First-principles data

Experiment gives Be (P63/mmc) a work function of 4.98 eV.
Q: What does r2SCAN give for the (211) face of cubic beryllium (Im-3m)?
A: The vacuum work function is 4.69 eV.

Q: What does PBE give for the (001) face of tetragonal zirconium monotelluride (P4/nmm)?
A: The vacuum work function is 3.62 eV.

Task: estimate the r²SCAN+rVV10 result for the (001) face of tetragonal ThSiS (I4/mmm).
Answer: vacuum work function 4.21 eV

Task: estimate the PBE result for the (100) surface of rock-salt LaSe (Fm-3m).
Answer: vacuum work function 2.48 eV

Task: estimate the PBE result for the (110) surface of Ca3AuN (Pm-3m).
Answer: vacuum work function 2.64 eV

Task: estimate the r2SCAN result for the (10-17) face of rhombohedral AcBaTe₂ (R-3m).
Answer: vacuum work function 2.55 eV

Q: What does PBE give for the (100) face of monoclinic Au₄Ca₅ (P2₁/c)?
A: The vacuum work function is 3.27 eV.

Q: What does r2SCAN give for the (110) face of orthorhombic GaAcSi (Pmma)?
A: The vacuum work function is 3.29 eV.

Task: estimate the r2SCAN result for the (110) surface of NaPaIr2 (Fm-3m).
Answer: vacuum work function 3.30 eV

Q: What does r2SCAN give for the (001) face of orthorhombic Pt₂LaBa (Pmmn)?
A: The vacuum work function is 1.73 eV.

Q: What does r2SCAN give for the (001) surface of LaRuSn (P4/nmm)?
A: The vacuum work function is 2.43 eV.

Q: What does r²SCAN+rVV10 give for the (001) surface of RbIr2P2 (I4/mmm)?
A: The vacuum work function is 1.65 eV.

Experimentally, CrB (Cmcm) has a work function of 3.03 eV (298 K).
Q: What does r2SCAN give for the (111) surface of CrB (Cmcm)?
A: The vacuum work function is 5.16 eV.

Task: estimate the PBE result for the (112) face of tetragonal Ag₂BaSi₂ (I4/mmm).
Answer: vacuum work function 3.55 eV

Q: What does r2SCAN give for the (0001) surface of CsLaAu4 (P6/mmm)?
A: The vacuum work function is 1.28 eV.

Q: What does r2SCAN give for the (111) face of tetragonal CuRh₂Ti (P4/mmm)?
A: The vacuum work function is 4.81 eV.